{"formula": "cubic Hf3Zn3N(110) surface", "sg": "Fd-3m, No. 227", "xc": "DFT-r2SCAN", "surface energy [J/m²]": 2.07}
{"formula": "rhombohedral Mg4ZnO5", "sg": "R-3m, No. 166", "xc": "the study of doping limits (r2SCAN, against HSE06's band edges)", "p-type doping limit above the valence-band top [eV]": 0.53, "n-type doping limit below the conduction-band bottom [eV]": 1.27, "lower doping limit [eV]": 0.53}
{"formula": "YbAu2In4", "sg": "P21/m", "xc": "r2SCAN+rVV10", "calculated band gap [eV]": 0.00}
{"formula": "monoclinic TlAgV2O6", "sg": "C2/c, No. 15", "xc": "DFT-HSE06", "static dielectric constant": 12.3}
{"formula": "zincblende magnesium telluride", "expt.": "MgTe (P63mc): volume 33.00 Å³/atom (diffraction)", "xc": "DFT-r2SCAN", "volume [Å³ per atom]": 33.8}
{"formula": "Hf2MoO6", "sg": "P-1", "xc": "r2SCAN+U", "shear modulus [GPa]": 115, "Young's modulus [GPa]": 297}
{"formula": "orthorhombic Ca4PtCu3", "sg": "Pmm2, No. 25", "xc": "DFT-r2SCAN", "bulk modulus [GPa]": 46}
{"formula": "orthorhombic LiCoN(100) surface", "sg": "Pnma, No. 62", "xc": "DFT-r2SCAN", "ionization potential [eV]": 1.78}
{"formula": "hexagonal Cu5Si (pentacopper silicide)", "sg": "P-62m, No. 189", "xc": "DFT-r2SCAN", "adsorption energy of H by r2SCAN [eV]": -0.50, "adsorption energy of CH3 by r2SCAN [eV]": 0.65}
{"formula": "trigonal (H3O)2HfF6", "sg": "P-3m1, No. 164", "xc": "r2SCAN+rVV10", "density [g/cm³]": 2.96, "energy above competing phases [meV/atom]": 55, "cohesive energy [eV/atom]": 4.36}
{"formula": "hexagonal ThCoGa", "sg": "P-62m, No. 189", "xc": "DFT-r2SCAN", "net magnetic moment [μB per atom]": 0.00}
{"formula": "K2Te", "sg": "Fm-3m", "xc": "G0W0@r2SCAN", "calculated band gap by G0W0 [eV]": 4.03}
{"formula": "cubic TaW7(110) surface", "sg": "Im-3m, No. 229", "xc": "DFT-r2SCAN", "surface energy [J/m²]": 3.47}
{"formula": "hexagonal AcPdSi", "sg": "P63/mmc, No. 194", "xc": "DFT-r2SCAN", "volume [Å³ per atom]": 24.2}
{"formula": "rhombohedral CdCN2 (cadmium cyanamide)", "sg": "R-3m, No. 166", "xc": "r2SCAN+rVV10", "elongation of the equilibrium shape": 1.68, "flatness of the equilibrium shape": 1, "share of the equilibrium shape on its main form of face [%]": 97, "mean surface energy of the equilibrium shape [J/m²]": 0.57, "formation energy of a 5 nm particle [eV per atom]": 0.020, "sphericity of the equilibrium shape": 0.78}
{"formula": "BaErAgSe3", "sg": "Cmcm", "xc": "DFT-HSE06", "remark": "4f levels left out", "calculated least direct gap [eV]": 2.36}